## rhombohedral ordered K<sub>0.5</sub>Na<sub>0.5</sub>CaBr<sub>3</sub> in R3, No. 146
DD-PBE0+SOC results
computed E<sub>g</sub>^dir: 7.143 eV

## α-La<sub>2</sub>S<sub>3</sub>
MACE-MPA-0+D3(BJ) (machine-learned potential) results
atomic volume: 24.3 Å³ per atom
experiment: volume 25.78 Å³/atom (diffraction)